Computed values

[GGA-PBE] Cs2KInI6 (space group Fm-3m), -1.2% biaxial strain in the (001) plane: calculated direct gap E_g,dir = 1.157 eV
[PBE+D3] InAl3O6 (space group R3), -1.2% biaxial strain in the (0001) plane: calculated direct gap E_g,dir = 3.939 eV
[PBEsol+D3] BaZnSe2 (space group P3m1), at 1.5 GPa: calculated direct gap E_g,dir = 1.351 eV
[HSE06@PBE] Cd3HgS4 (space group P-43m), on the lattice of Cd3HgSe4: calculated direct gap E_g,dir = 1.297 eV
[HSE06@PBE] Zn4GeSiO8 (space group I-4): calculated direct gap E_g,dir = 4.350 eV
[GGA-PBEsol] Sb2O3 (space group P-3m1), at 3 GPa: calculated direct gap E_g,dir = 0.646 eV [expt.: Sb2O3 (Pccn) at ambient pressure: band gap = 3.32 eV (powder, UV-Vis diffuse reflectance)]
[HSE06@PBE] MgZnO2 (space group Pmma): calculated direct gap E_g,dir = 4.028 eV [expt.: MgZnO2 (alloy, P63mc): band gap = 4.5 eV (film)]
[mBJ] YLuTa2O8 (space group C2): calculated direct gap E_g,dir = 5.432 eV
[GW (G0W0@PBE)] Y3GaN4 (space group P3m1), at 4 GPa: calculated direct gap E_g,dir = 1.720 eV
[PBE0@PBE] GaAlN2 (space group P4/mmm), +0.8% biaxial strain in the (001) plane: calculated direct gap E_g,dir = 3.958 eV
[PW91] YAlO3 (space group I4/mcm): calculated direct gap E_g,dir = 3.727 eV
[B3LYP] AgSe2NbO7 (space group Cmcm): calculated direct gap E_g,dir = 3.121 eV [expt.: band gap = 3.12 eV (powder, 295 K, diffuse reflectance)]
[GLLB-SC] MgZnSe2 (space group Cm), +2.4% uniaxial strain along [001]: calculated direct gap E_g,dir = 3.225 eV
[optB88-vdW] KLi4NbO5 (space group P-1), +3% biaxial strain in the (001) plane, other dimensions held: calculated direct gap E_g,dir = 3.958 eV
[HSE06@PBE] Ga3P2As (space group Imm2), -1.2% uniaxial strain along [001]: calculated direct gap E_g,dir = 1.871 eV
[AM05] BaCaW2O8 (space group I-4), -0.5% biaxial strain in the (001) plane: calculated direct gap E_g,dir = 4.322 eV
[PBE0@PBE] AsTaF8 (space group Cmmm): calculated direct gap E_g,dir = 5.245 eV
[HSE06@PBE] In3AlP4 (space group Amm2), -1% uniaxial strain along [010]: calculated direct gap E_g,dir = 1.681 eV [expt.: In3AlP4 (alloy, P63mc): band gap = 2.05 eV (nanostructure, 300 K, cathodoluminescence)]
[HSE03] Bi2InSbTe6, 2D form: calculated direct gap E_g,dir = 1.148 eV
[HSE06@PBE] PbSnAs2 (space group R3m) (remark: doubtful: the step to a band edge, which was taken from another method's bands, may not hold here): calculated direct gap E_g,dir = 0.789 eV
[LDA] Ti2N2ClBr (space group Pmm2), +1.5% biaxial strain in the (001) plane: calculated direct gap E_g,dir = 0.436 eV
[GW (G0W0@PBE)] wurtzite AlN (space group P63mc): calculated direct gap E_g,dir = 5.970 eV [expt.: band gap = 6.2 eV (adamantine, 300 K)]
[GLLB-SC] Sn2OF2 (space group C2/m), -0.75% uniaxial strain along [001]: calculated direct gap E_g,dir = 4.183 eV
[HSE] SnPbSSe, 2D form: calculated direct gap E_g,dir = 1.238 eV